Calculated properties

Compound	Symmetry	System	Method	Remark	Result	measured
PbTiAs2O8	C2/m	+4.5% biaxial strain in the (010) plane	SevenNet-l3i5 (machine-learned potential)	-	volume 15.8 Å³/atom	-
Cd8SeTe7	Pmm2	-	DFT (LDA)	-	orientationally averaged effective hole mass (harmonic average) 0.096 m_e	-
CmPt₂	Fd3̄m, cubic	at 3 GPa	DFT-PBEsol	-	lattice constant a 7.589 Å; D_calc 19.37 g/cm3; mean NN distance 2.837 Å; shortest Cm nearest-neighbour distance 3.146 Å; largest Cm–neighbour separation in the first coordination sphere 3.286 Å; ΔV/V -1.581 %	-
1T-TaS2	P-3m1	-1% uniaxial strain along [11-20]	rev-vdW-DF2	-	volume 19.0 Å³/atom	unstrained TaS2 (Fmm2): volume 35.06 Å³/atom (diffraction)
Zn₃FeZr₂	P6₃/mmc, hexagonal	-	DFT-PBEsol	without LO-TO splitting	highest phonon wavenumber at q = 0 (without LO–TO splitting) 302 cm⁻¹	-
Ge₃Bi₂Te₆	R3m, rhombohedral	at 2 GPa	r2SCAN+rVV10	-	volume 28.9 Å³/atom	Ge3Bi2Te6 (R3m) at ambient pressure: volume 28.37 Å³/atom (diffraction)
AgLi₂F₃	P3̄m1, trigonal	at 4.5 GPa	DFT-PBEsol	-	calculated smallest valence-to-conduction band gap at the same k-point 2.393 eV	-
B₅AlSb₃As₃	P3m1, trigonal	-	DFT-HSE06	-	calculated Eg 0.00 eV	-
PtBaP₆	C2/m, monoclinic	-	DFT-r2SCAN	-	orientationally averaged effective hole mass (harmonic average) 0.295 m_e; G_VRH 29.33 GPa; aggregate Young's modulus Y (VRH) 74.12 GPa; VRH Poisson's ratio 0.264; longitudinal wave velocity of the polycrystalline aggregate 4.398 km/s	-
CoCu₂Sc	P4/mmm, tetragonal	-	DFT-HSE06	doubtful: it includes the strain energy of another functional's geometry	E_f 0.04 eV atom⁻¹	-
TiZrV2Se8	P2/m	at 1 GPa	r2SCAN+D3(BJ)	-	volume 21.4 Å³/atom	-
tetragonal strontium hafnate	-	-	DFT (LDA)	-	volume 13.1 Å³/atom	-